Benchmark for RbBi(SCN)4 (P21212)

Volume: calculated: r2SCAN meta-GGA 20.68 Å³/atom | lab: 20.02 Å³/atom (diffraction)